DFT results

Nd4Bi3Te in I4/mmm by r²SCAN+rVV10 => ΔE$_f$ -1.36 eV per atom
CsGaH$_3$ in P$\bar{1}$, triclinic by DFT-r2SCAN => ΔE$_f$ -0.29 eV per atom
Zr$_8$ZnAl$_5$ in Cmmm, orthorhombic by DFT-r2SCAN => ΔE$_f$ -0.48 eV per atom
Ho$_3$Er$_3$Ta$_4$B$_{20}$ in P6/mmm, hexagonal by r²SCAN+rVV10 => ΔE$_f$ -0.83 eV per atom
Zr$_6$Ni$_7$Sn$_6$ in P3m1, trigonal by DFT-r2SCAN => ΔE$_f$ -0.68 eV per atom
V$_2$CSb in R$\bar{3}$m, rhombohedral by DFT-r2SCAN => ΔE$_f$ -0.38 eV per atom
Li9Sr2Cu19 in P-3m1 by r²SCAN+rVV10 => ΔE$_f$ 0.02 eV per atom
Ag8Ru8O27 in P-4m2 by DFT-r2SCAN => ΔE$_f$ -0.73 eV per atom
LiSr2TaO5 in Imma by HSEsol => ΔE$_f$ -2.90 eV per atom
Dy$_5$Sc$_3$Ir$_2$In$_2$ in F$\bar{4}$3m, cubic by DFT-PBEsol => ΔE$_f$ -0.56 eV per atom
Li2H4TeO6 in C2/m by r²SCAN+D4 => ΔE$_f$ -1.42 eV per atom
Li6Ba8Mg2NF23 in Immm by DFT-r2SCAN => ΔE$_f$ -3.65 eV per atom
proustite silver thioarsenite by r²SCAN+rVV10 => ΔE$_f$ -0.15 eV per atom [measured: formation enthalpy -111 kJ/mol (by high-temperature calorimetry)]
InGeF$_7$ in P$\bar{1}$, triclinic by DFT-r2SCAN => ΔE$_f$ -2.69 eV per atom
TmAgS$_2$ in P$\bar{4}$2$_1$m, tetragonal by DFT-r2SCAN => ΔE$_f$ -1.56 eV per atom
Zr$_2$Ru$_3$Si in P6$_3$/mmc, hexagonal by DFT-PBEsol => ΔE$_f$ -0.63 eV per atom
Hf$_2$NSe$_2$ in R$\bar{3}$m, rhombohedral by vdW-DF-cx => ΔE$_f$ -1.47 eV per atom
Mn$_3$In$_3$HfSbO$_{12}$ in R3, rhombohedral by r²SCAN+U => ΔE$_f$ -2.20 eV per atom
NaAg3Bi3AuCr16O56 in I4 by DFT-r2SCAN => ΔE$_f$ -1.59 eV per atom
Ru$_2$ZrAl in Fm$\bar{3}$m, cubic by DFT-r2SCAN => ΔE$_f$ -0.74 eV per atom
HgOS in R3, rhombohedral by r²SCAN+rVV10 => ΔE$_f$ -0.70 eV per atom
Mg$_3$Si$_4$H$_4$Br$_6$ in P$\bar{3}$m1, trigonal by DFT-r2SCAN => ΔE$_f$ -0.89 eV per atom
CoNi$_4$Cu$_{11}$ in R$\bar{3}$m, rhombohedral by DFT-r2SCAN => ΔE$_f$ 0.01 eV per atom
TiB4O2N4 in P3 by DFT-r2SCAN => ΔE$_f$ -1.86 eV per atom